Simulation summary

Ag3ClBr2 (No. 187) was studied in PBEsol (remark: doubtful), where its volumetric mass density equals 6.429 g cm⁻³. MoW2Si6 (No. 12) (+0.5% (010) biaxial strain) was studied in r2SCAN (remark: without LO-TO splitting), where its highest phonon wavenumber at q = 0 (without LO–TO splitting) equals 446 cm⁻¹. Nb2S5 (No. 5) was studied in HSE06, where its theoretical band gap equals 1.17 eV. Within PET-OMat-S (machine-learned potential), TiZrBa2O6 (No. 225) (+0.5% (001) biaxial strain) is found to have a strain energy Es of 0.656 meV/atom and a mean in-plane stress (negative in compression) of 1.493 GPa. Within PET-OMAD-S (machine-learned potential), GeBiGaTe4 (P2) is found to have a Hill shear modulus of 11.83 GPa and a Young's modulus (Voigt–Reuss–Hill average) of 30.44 GPa. Within MS2, YAgCs2Cl6 (No. 225) (+2% (001) biaxial strain) is found to have a theoretical band gap of 4.11 eV. Within PET-MAD-S 1.6 (machine-learned potential), WGeO4 (No. 65) is found to have a lowest Γ-point phonon frequency excluding acoustic modes (imaginary reported as negative) of 137.1 cm⁻¹. Within PBE, CrMo3N4 (No. 10) is found to have a magnetic moment per atom of 0.02 μB per atom. Al2AgPd4Li (No. 166) was studied in PBEsol, where its density of states within about 0.2 eV of the Fermi energy equals 0.391 states/eV per atom. Within PBE, Tl2PrLi (No. 166) (-2.4% (10-10) biaxial strain) is found to have an atomic volume of 25.8 Å³ per atom. HgCdSe2 (P3m1) was studied in PET-OMat-S (machine-learned potential), where its atomic volume equals 30.4 Å³ per atom. Within PET-OMAD-S (machine-learned potential), ordered In0.2Ga0.8N (No. 160) is found to have an elastic tensor component C44 of 71.23 GPa, a νH of 0.281, an empirical-model Hv of 12.78 GPa, an aggregate compressional wave velocity VP of 6.633 km/s, an aggregate shear-wave velocity VS of 3.659 km/s and an elastic Debye temperature θD of 527.6 K. GeSSe (No. 156) (same cell size and shape as SnSSe) was studied in optB88-vdW (remark: without LO-TO splitting), where its highest phonon wavenumber at q = 0 (without LO–TO splitting) equals 283 cm⁻¹. Within r2SCAN, β′-ZnAg (+2% (001) biaxial strain, out-of-plane dimension fixed) is found to have a density of states within about 0.2 eV of the Fermi energy of 0.239 states/eV per atom, an average electron speed at the Fermi level of 14.59 10⁵ m/s, a strain energy Es of 8.365 meV/atom and a mean in-plane stress (negative in compression) of 4.154 GPa. A 2D sheet of MoReS2Se2 (biaxially strained in plane by +1%) was studied in LDA, where its density of states within about 0.2 eV of the Fermi energy equals 0.556 states/eV per atom. Al4In2NP5 (No. 8) was studied in r2SCAN, where its directionally averaged hole effective mass (harmonic mean) equals 0.278 m_0. Ni3Fe2Mn (No. 10) was studied in r2SCAN, where its magnetic moment per atom equals 1.81 μB per atom. Within PET-OMat-S+D3(BJ) (machine-learned potential), CrSi2 (P6422) (remark: without LO-TO splitting) is found to have a highest phonon wavenumber at q = 0 (without LO–TO splitting) of 488 cm⁻¹. Measurements on it find a highest zone-centre phonon of 456 cm⁻¹ (the highest Raman-active mode, at 295 K, by Raman spectroscopy, on a single crystal). Within PET-OMAD-S (machine-learned potential), SnPbNb6 (No. 200) is found to have a Hill shear modulus of 45.12 GPa, a Young's modulus (Voigt–Reuss–Hill average) of 123.2 GPa, an elastic tensor component C11 of 241.0 GPa, an elastic tensor component C12 of 107.1 GPa and an elastic tensor component C44 of 34.48 GPa. FePtNi (P3m1) was studied in PET-OMat-S (machine-learned potential), where its Hill shear modulus equals 84.33 GPa, its Young's modulus (Voigt–Reuss–Hill average) equals 221.0 GPa, its elastic tensor component C11 equals 334.5 GPa, its elastic tensor component C12 equals 143.4 GPa, its elastic tensor component C13 equals 112.2 GPa and its elastic tensor component C33 equals 346.2 GPa. Within rev-vdW-DF2, Al4B2N3As3 (No. 156) is found to have an enthalpy of formation of -0.44 eV atom⁻¹. WNbSe4 (No. 187) (+3.6% (0001) biaxial strain) was studied in GFN1-xTB (tight binding), where its atomic volume equals 19.5 Å³ per atom. ordered Cd0.5Zn0.5Te (No. 115) was studied in r2SCAN (remark: without LO-TO splitting), where its highest phonon wavenumber at q = 0 (without LO–TO splitting) equals 168 cm⁻¹. HfVO4 (P-421m) (-2% biaxial strain in the (001) plane) was studied in PBEsol, where its density of states within about 0.4 eV of the Fermi energy equals 0.349 states/eV per atom, its spin polarisation near the Fermi level equals 95.99 %, its maximum site-projected spin moment equals 0.986 μB, its strain energy Es equals 11.47 meV/atom and its mean in-plane stress (negative in compression) equals -8.205 GPa. HfZn2SiO6 (No. 146) was studied in PBE0@PBE, where its theoretical band gap equals 6.21 eV. A 2D sheet of indium zinc sulfide (uniaxial strain of +3% parallel to the shortest primitive vector) was studied in LDA (remark: doubtful), where its workfunction equals 6.70 eV. Within HSE06@PBE, α-silicon nitride (No. 159) (-3.6% (0001) biaxial strain, out-of-plane dimension fixed) is found to have a theoretical minimum direct band gap of 6.663 eV. Experiment gives unstrained Si3N4 (P31c) an optical gap of 5.6 eV (powder, diffuse reflectance edge). HfSiN2O (Cc) (on the lattice of GeSiN2O) was studied in revPBE, where its theoretical band gap equals 3.72 eV. ScSbSeTe2 (Imm2) was studied in PBEsol, where its atomic volume equals 26.9 Å³ per atom. Within PBE, Y2Re4SiGeC2 (Amm2) is found to have an atomic volume of 15.9 Å³ per atom. VNaRb2O4 (No. 11) was studied in r2SCAN, where its magnetic moment per atom equals 0.00 μB per atom. Ga2InN2Sb (No. 44) (+2% (001) biaxial strain, out-of-plane dimension fixed) was studied in PBEsol (remark: doubtful), where its strain energy Es equals 7.908 meV/atom.